Calculations on orthorhombic Al2In5PAs6 (No. 44) with PBEsol yield a volume of 26.2 A^3/atom.
Calculations on WZrSe4 (P3m1) with rVV10 yield a volume of 23.8 A^3/atom.
With PBEsol, we obtain for rhombohedral GaIn6NAs6 (No. 160) a volume of 25.9 A^3/atom.
With PET-OMat-S (machine-learned potential), we obtain for monoclinic Sb2GaN3 (No. 8) a volume of 17.1 A^3/atom.
With LDA, we obtain for tetragonal TaAlCa2O6 (No. 123) a volume of 11.3 A^3/atom.
Calculations on α-trisilicon tetranitride (No. 159) with MACE-MPA-0 (machine-learned potential) yield a volume of 10.6 A^3/atom. Measurements on it find a volume of 10.49 Å³/atom (diffraction).
With Stillinger-Weber (force field), we obtain for trigonal ZnCd5S3Se3 (No. 156) a volume of 25.2 A^3/atom.
Calculations on tetragonal PtTe (No. 131) with WC yield a volume of 26.5 A^3/atom. Experimentally, PtTe (P63/mmc) has a volume of 19.93 Å³/atom (diffraction).
Calculations on rhombohedral barium metatitanate (+1.5% (0001) biaxial strain) with PBE yield a volume of 13.9 A^3/atom. Measurements on unstrained BaTiO3 (R3m) find a volume of 12.84 Å³/atom (diffraction).
With PET-OMat-S (machine-learned potential), we obtain for PdCoPt3Ni3 (Pmm2) a volume of 13.4 A^3/atom.
Calculations on trigonal ZnGeN2 (zinc germanium dinitride) (No. 156) with PBE yield a volume of 12.0 A^3/atom. As measured, ZnGeN2 (Pna21) has a volume of 11.40 Å³/atom (diffraction).
With CHGNet 0.3.0+D3(BJ) (machine-learned potential), we obtain for rhombohedral Bi2Te3 (dibismuth tritelluride) (No. 166) a volume of 33.5 A^3/atom. Measurements on it find a volume of 33.95 Å³/atom (diffraction).
Calculations on rhombohedral ordered ZnSe0.5Te0.5 (No. 166) with PBEsol yield a volume of 20.5 A^3/atom.
With r2SCAN, we obtain for trigonal Al5GaP3As3 (No. 156) a volume of 21.7 A^3/atom.
With PBEsol, we obtain for tetragonal LuOBr (lutetium oxide bromide) (No. 129) a volume of 19.4 A^3/atom. In the lab, it shows a volume of 19.73 Å³/atom (293 K, diffraction).
Calculations on tetragonal SnZn (No. 119) with PBEsol yield a volume of 21.6 A^3/atom.